First-principles data

Li18Ge4O17 (I-4) was studied in HSE06, where its calculated energy gap equals 5.99 eV.
Rh2VSn intermetallic (I4/mmm) was studied in r²SCAN, where its total magnetic moment per atom equals 0.00 μB per atom.
Y2PtTe2 (yttrium platinum telluride) (R-3m) was studied in GGA-PBE, where its volumetric mass density equals 6.36 g/cm^3, its energy above the lowest-energy combination of other phases equals 305 meV atom⁻¹, its cohesion energy equals 4.80 eV/atom and its D(EF) equals 0.10 per eV per atom.
Within r²SCAN, Ti3W2C5 (titanium tungsten carbide) (R-3m) is found to have a volumetric mass density of 9.39 g/cm^3, a cohesion energy of 7.49 eV/atom and a D(EF) of 0.06 per eV per atom.
Li4V2O7 (lithium vanadium oxide) (C2/m) was studied in GGA-PBE, where its volumetric mass density equals 2.22 g/cm^3, its energy above the lowest-energy combination of other phases equals -3 meV atom⁻¹ and its cohesion energy equals 5.40 eV/atom.
Rb7Br9 (rubidium bromide) (P2/m) (start: HSE06) was studied in GW (G0W0 from HSE06), where its calculated energy gap equals 5.28 eV.
ZrNb5Sn2 intermetallic (P-4m2) was studied in GGA-PBE, where its shear modulus equals 27 GPa and its modulus of elasticity equals 76 GPa.
Within GGA-PBE, EuNi12B6 (europium nickel boride) (R-3m) is found to have a V/N of 10.3 Å³/atom. As measured, it has a volume of 10.27 Å³/atom (diffraction).